Computed values

Within r²SCAN, face-centered cubic Al is found to have a C44 of 50.14 GPa, a polycrystalline Poisson's ratio ν (Hill average) of 0.289, an isotropic aggregate VP of 7.385 km s⁻¹, a transverse acoustic velocity vT in polycrystalline form of 4.024 km s⁻¹ and a Debye temperature derived from elastic moduli of 531.8 K. Measurements on Al (Fm-3m) find a C44 of 28 GPa (fcc, single crystal, 300 K, literature measurements), a Poisson's ratio of 0.34, a longitudinal speed of sound of 6420 m/s, or 6.42 km/s (298 K, rolled), a transverse speed of sound of 3040 m/s, or 3.04 km/s (298 K, rolled) and a Debye temperature of 428 K (compiled low-temperature limit). Within PET-MAD-S 1.6 (machine-learned potential), Ca1 Cd2 P2 (No. 164) is found to have a C44 of 30.89 GPa, a polycrystalline Poisson's ratio ν (Hill average) of 0.253, an isotropic aggregate VP of 4.659 km s⁻¹, a transverse acoustic velocity vT in polycrystalline form of 2.680 km s⁻¹ and a Debye temperature derived from elastic moduli of 314.2 K. B2 Cr1 Mo1 (No. 119) was studied in MACE-MPA-0 (machine-learned potential), where its C44 equals 204.6 GPa. Within PET-OMat-S (machine-learned potential), Au1 Bi2 Mn2 Ni1 (No. 160) is found to have a C44 of 24.46 GPa. C3 N3 Nb4 Zr2 (No. 156) was studied in MACE-MPA-0 (machine-learned potential), where its C44 equals 133.7 GPa. Within PET-OMat-S (machine-learned potential), Au6 K4 S5 (No. 157) is found to have a C44 of 3.37 GPa, a polycrystalline Poisson's ratio ν (Hill average) of 0.387, an isotropic aggregate VP of 1.409 km s⁻¹, a transverse acoustic velocity vT in polycrystalline form of 0.604 km s⁻¹ and a Debye temperature derived from elastic moduli of 65.16 K. Ba1 O6 Pb1 Sn2 (No. 123) was studied in MACE-MPA-0 (machine-learned potential), where its C44 equals 77.47 GPa, its polycrystalline Poisson's ratio ν (Hill average) equals 0.258, its isotropic aggregate VP equals 5.554 km s⁻¹, its transverse acoustic velocity vT in polycrystalline form equals 3.171 km s⁻¹ and its Debye temperature derived from elastic moduli equals 431.9 K. Fe2CoNi2 (I4mm) was studied in MEAM (force field), where its C44 equals 93.74 GPa. PtCoGeSi (P4mm) was studied in PET-OMat-S (machine-learned potential), where its C44 equals 80.87 GPa and its polycrystalline Poisson's ratio ν (Hill average) equals 0.356. Cu (No. 225) was studied in GGA-PBEsol, where its C44 equals 93.38 GPa, its polycrystalline Poisson's ratio ν (Hill average) equals 0.340, its isotropic aggregate VP equals 5.188 km s⁻¹, its transverse acoustic velocity vT in polycrystalline form equals 2.552 km s⁻¹ and its Debye temperature derived from elastic moduli equals 379.8 K. As measured, it has a C44 of 75.39 GPa (single crystal, 300 K), a Poisson's ratio of 0.35 (fcc), a longitudinal speed of sound of 4.76 km/s (293 K, ultrasonic), a transverse speed of sound of 2.27 km/s (approximate) and a Debye temperature of 345 K (0 K, from elastic constants). face-centered cubic Rh was studied in GGA-PBE, where its C44 equals 188.1 GPa. When it is measured, the C44 is 184 GPa (single crystal). Within MACE-MPA-0 (machine-learned potential), W2ReO9 (P-3m1) is found to have a C44 of 183.7 GPa, a polycrystalline Poisson's ratio ν (Hill average) of 0.270, an isotropic aggregate VP of 7.179 km s⁻¹, a transverse acoustic velocity vT in polycrystalline form of 4.029 km s⁻¹ and a Debye temperature derived from elastic moduli of 552.3 K.